Formula & Symmetry & System & Theory & Remark & Result & experimental value \\
\hline
Ni9MoTi2 & P4/mmm & iron incorporated on the nickel sublattice (site 3 of 4), 1 in 36 & DFT (PBEsol) & - & density of states N(E) averaged over approximately EF ± 0.4 eV 0.964 states/eV per atom & - \\
Zn4PdCa2Si3 & P-4m2 & aluminum incorporated on the zinc sublattice (site 1 of 3), 1 in 12 & r2SCAN+rVV10 & - & density of states N(E) averaged over approximately EF ± 0.4 eV 0.276 states/eV per atom & - \\
AgAu5 & P4/mmm & copper incorporated on the silver sublattice, 1 in 4 & r2SCAN meta-GGA & - & density of states N(E) averaged over approximately EF ± 0.4 eV 0.280 states/eV per atom & - \\
iron disilicide & P4/mmm & molybdenum incorporated on the silicon sublattice, 1 in 16 & r2SCAN meta-GGA & - & density of states N(E) averaged over approximately EF ± 0.4 eV 0.423 states/eV per atom & - \\
ordered Sc7Hf0.5Ti0.5 & Amm2 & - & r2SCAN meta-GGA & - & density of states N(E) averaged over approximately EF ± 0.4 eV 1.552 states/eV per atom & - \\
TiAl3 & I4/mmm & Mg substituting for Ti (site 1 of 2), 12.5% Mg & BLYP & - & density of states N(E) averaged over approximately EF ± 0.4 eV 0.402 states/eV per atom & - \\
Si3C2Sn & P3m1 & P substituting for C (site 2 of 4), 1 in 12 & DFT (PBEsol) & - & density of states N(E) averaged over approximately EF ± 0.4 eV 0.113 states/eV per atom & - \\
W3ReSe4Te4 & Imm2 & - & r2SCAN+D3(BJ) & - & density of states N(E) averaged over approximately EF ± 0.4 eV 0.197 states/eV per atom; arithmetic mean of the Voigt and Reuss shear moduli 30.38 GPa; VRH-averaged elastic modulus E 73.83 GPa; Poisson's ratio νH in the Hill approximation 0.215 & - \\
WTiC2 & Pmm2 & neutral W vacancy, 32-atom cell & r2SCAN+D3(BJ)-ATM+SOC & - & density of states N(E) averaged over approximately EF ± 0.4 eV 0.573 states/eV per atom & - \\
ordered Hf0.5Ti0.5Al2 & F-43m & - & rVV10 & - & density of states N(E) averaged over approximately EF ± 0.4 eV 0.440 states/eV per atom & - \\
AgPt2Zr & I4/mmm & - & HSE06 hybrid DFT & - & density of states N(E) averaged over approximately EF ± 0.4 eV 0.302 states/eV per atom & - \\
CoIrSi4 & P4/mmm & neutral Co interstitial, 24-atom cell & TPSS & - & density of states N(E) averaged over approximately EF ± 0.4 eV 0.305 states/eV per atom & - \\
Ca3Mg4 & P63/m & - & r2SCAN meta-GGA & - & density of states N(E) averaged over approximately EF ± 0.4 eV 0.731 states/eV per atom & - \\
HfVS2Te2 & P2/m & - & r2SCAN+D3(BJ) & - & density of states N(E) averaged over approximately EF ± 0.4 eV 0.452 states/eV per atom; near-EF spin polarization 62.13 %; maximum spin magnetic moment on a single atom 1.504 μ_B & - \\
FeB-type titanium monosilicide & Pnma & - & optB88-vdW & - & density of states N(E) averaged over approximately EF ± 0.4 eV 0.424 states/eV per atom & - \\
Sn4MoNb & I4/mcm & lead incorporated on the tin sublattice, 1 in 16 & DFT (PBEsol) & - & density of states N(E) averaged over approximately EF ± 0.4 eV 0.596 states/eV per atom & - \\
rock-salt CrN & Fm-3m & - & r2SCAN meta-GGA & not the ground state & density of states N(E) averaged over approximately EF ± 0.4 eV 0.485 states/eV per atom; near-EF spin polarization 84.80 %; maximum spin magnetic moment on a single atom 2.620 μ_B & ordered moment 2.4 μB (for Cr, in the orthorhombic phase below the Néel point, by neutron diffraction) \\
Zr5SnGe2 & Fmmm & Al substituting for Ge, 1 in 8 & DFT (PBEsol) & - & density of states N(E) averaged over approximately EF ± 0.4 eV 0.952 states/eV per atom & - \\
Y2IrRh3Ge4 & C222 & - & r2SCAN meta-GGA & - & density of states N(E) averaged over approximately EF ± 0.4 eV 0.435 states/eV per atom & - \\
AgIn4SbSe8 & R3m & neutral Se vacancy (next to 3 In and 1 Sb), 28-atom cell & DFT (PBEsol) & - & density of states N(E) averaged over approximately EF ± 0.4 eV 0.122 states/eV per atom & - \\
Sn3Te2S2 & P-1 & Sb substituting for Te, 1 in 10 & r2SCAN+D3(BJ) & - & density of states N(E) averaged over approximately EF ± 0.4 eV 0.337 states/eV per atom & - \\
Bi2PtSe & R-3m & - & AM05 & - & density of states N(E) averaged over approximately EF ± 0.4 eV 0.483 states/eV per atom & - \\
BiNbSc & Fmmm & - & r2SCAN+rVV10 & - & density of states N(E) averaged over approximately EF ± 0.4 eV 0.698 states/eV per atom & - \\
HfZr2Se3Te3 & P3m1 & - & optB88-vdW & - & density of states N(E) averaged over approximately EF ± 0.4 eV 0.250 states/eV per atom & - \\